K2WO4 in C2/m was studied in PBE+D3, where its E_f equals -2.2 eV/atom. In experiments on it, the formation enthalpy is -1582 kJ/mol (298.15 K, assessed thermochemical value).

Fe3Al2Si4 in Cmcm, no. 63 was studied in PBE, where its E_f equals -0.4 eV/atom.